First-principles data

Crystal  Symmetry  System  Theory  Result  measured
orthorhombic Br1 F3 Sn1  Cmc2_1  -  rev-vdW-DF2  magnetic moment per atom 0.00 μ_B/atom  -
triclinic Cu3 Mo2 O9  P-1  -  r²SCAN  formation energy per atom -1.53 eV/atom  -
tetragonal Au1 K1 Te2  P4/mbm  -  r²SCAN  optical dielectric constant 9.52  -
trigonal Ag1 Cr1 O4 Rb1  P3m1  -  r2SCAN+rVV10  mean atomic volume 15.6 A^3/atom  -
monoclinic Ba1 I4  Cm  -  r2SCAN+rVV10  mean atomic volume 44.9 A^3/atom  -
CaTaN2  P63/mmc  -  r²SCAN  mean atomic volume 12.0 A^3/atom  -
orthorhombic O5 Sr2 W1  Pna2_1  -  HSE  calculated direct gap Eg^dir 4.49 eV; calculated fundamental gap including spin–orbit effects 4.45 eV  band gap 4.0 eV (powder, UV-vis diffuse reflectance)
monoclinic Cr1 La2 Mn1 O6  C2/m  -  r²SCAN  density ρ 6.69 g/cm^3; energy above the lowest-energy combination of other phases 25 meV atom⁻¹; atomization energy per atom 6.24 eV/atom  -
Zr5Sb4  P63/mcm  -  PBEsol, Reuss's bound at 300 K  BR (300 K, PBEsol) 113.5 GPa  -
tetragonal calcium subnitride  I4_1/amd  -  r²SCAN  formation energy per atom -0.80 eV/atom  -
RhTeCl  C2/m  -  HSE  calculated VBM–CBM gap 1.56 eV  band gap 0.7 eV (295 K, transmission EELS excitation onset)
hexagonal plumbous iodide  P6_3/mmc  carriers: holes  full matrix elements in PBEsol, on HSE06's bands  mobility of holes computed using the full matrix elements 8 cm²/Vs  -
KMgBr2Cl  Cmcm  -  r2SCAN+rVV10  formation energy per atom -1.98 eV/atom  -
Bi2HgI2  R-3m  -  vdW-DF3-opt2  density ρ 8.09 g/cm^3; N(EF) 0.40 per eV per atom  -
trigonal Be2 Br3 F1  P-31m  -  r²SCAN  density ρ 3.18 g/cm^3; atomization energy per atom 3.81 eV/atom  -
tetragonal Ba4 I3 Sb4  I4/mmm  -  optB86b-vdW  calculated VBM–CBM gap 0.00 eV  -
orthorhombic Au1 C3 N3 Zn1  Aem2  -  r²SCAN  magnetic moment per atom 0.00 μ_B/atom  -
monoclinic Bi1 I2 O2 Sb1  Cm  -  r²SCAN  magnetic moment per atom 0.00 μ_B/atom  -
orthorhombic Al1 Ga1 Si2 Sr2  Pmm2  -  linear response in PBEsol  electron-phonon coupling strength 1.07  -
monoclinic B2 Be1 O6 Th1  P2_1  -  r²SCAN  mean atomic volume 8.6 A^3/atom  -
tetragonal B2 Be1 Ir2  I4/mmm  -  r2SCAN+rVV10  mean atomic volume 10.8 A^3/atom  -
tetragonal Ca1 Rh1 Si3  I4mm  -  r²SCAN  calculated VBM–CBM gap 0.00 eV  -
monoclinic N3 P1 Ti1  C2/c  -  r²SCAN  magnetic moment per atom 0.00 μ_B/atom  -
NaBaPb3  I4mm  -  r²SCAN  mean atomic volume 35.3 A^3/atom  -
orthorhombic O6 Sn2 Zr1  Pnnm  -  r²SCAN  magnetic moment per atom 0.00 μ_B/atom  -
monoclinic Cl2 I3 Sc1  C2/m  -  r2SCAN+rVV10  magnetic moment per atom 0.00 μ_B/atom  -
orthorhombic La1 N2 Pa1 Se1  Amm2  temperature: 300  Boltzmann equation in r2SCAN  average κL at 300 K (BTE, r2SCAN) 10.29 W/mK  -
tetragonal B2 Be1 Ir5 Mg2  P4/mbm  -  PBEsol, Reuss's bound at 300 K  BR (300 K, PBEsol) 231.4 GPa  -
hexagonal As1 K1 Zn1  P6_3/mmc  -  GGA-PBEsol  magnetic moment per atom 0.00 μ_B/atom  -
Nb2CP MAX phase  -  -  r2SCAN+rVV10  mean atomic volume 13.6 A^3/atom  -
hexagonal Be2 C2 Nb1 Sc1  P-6m2  -  r²SCAN  magnetic moment per atom 0.00 μ_B/atom  -
ZnGa2TiN4  Pc  -  r²SCAN  calculated direct gap Eg^dir 3.38 eV  -